{"formula": "RbCu3O2", "sg": "P-3m1", "xc": "r2SCAN+U", "volume [Å³ per atom]": 19.3}
{"formula": "Sc2SnSe4", "sg": "R-3m", "xc": "r2SCAN+rVV10", "calculated band gap [eV]": 0.93}
{"formula": "SrLu3GaSiO9", "sg": "P21/c", "xc": "r2SCAN", "bulk modulus [GPa]": 134}
{"formula": "Sc3AlB", "sg": "Pm-3m", "xc": "r2SCAN", "formation energy [eV per atom]": -0.34}
{"formula": "Ta3Mo3N4", "sg": "Cm", "xc": "r2SCAN", "net magnetic moment [μB per atom]": 0.00}
{"formula": "Li4CoCuN2", "sg": "P6/mmm", "xc": "r2SCAN+rVV10", "density [g/cm³]": 3.43, "energy above competing phases [meV/atom]": 30, "cohesive energy [eV/atom]": 3.49}
{"formula": "La2YTa3O12", "sg": "C2/c", "xc": "HSEsol", "calculated band gap [eV]": 5.59}
{"formula": "ZnMn4N5", "sg": "I4/m", "case": "compare: mixture", "xc": "LDA against the same mixture relaxed again", "energy in LDA above the mixture of its competing phases [meV per atom]": 67}
{"formula": "carborundum", "sg": "Pbca", "xc": "r2SCAN", "volume [Å³ per atom]": 10.8, "experimental value": "SiC (24-layer polytype, R3m): volume = 10.37 Å³/atom (diffraction)"}
{"formula": "Li5MgN4", "sg": "P4/m", "xc": "r2SCAN", "volume [Å³ per atom]": 8.7}
{"formula": "PaOsSb", "sg": "F-43m", "xc": "r2SCAN", "net magnetic moment [μB per atom]": 0.00}
{"formula": "Nb2VO4", "sg": "Pbcn", "xc": "r2SCAN+U", "net magnetic moment [μB per atom]": 0.00}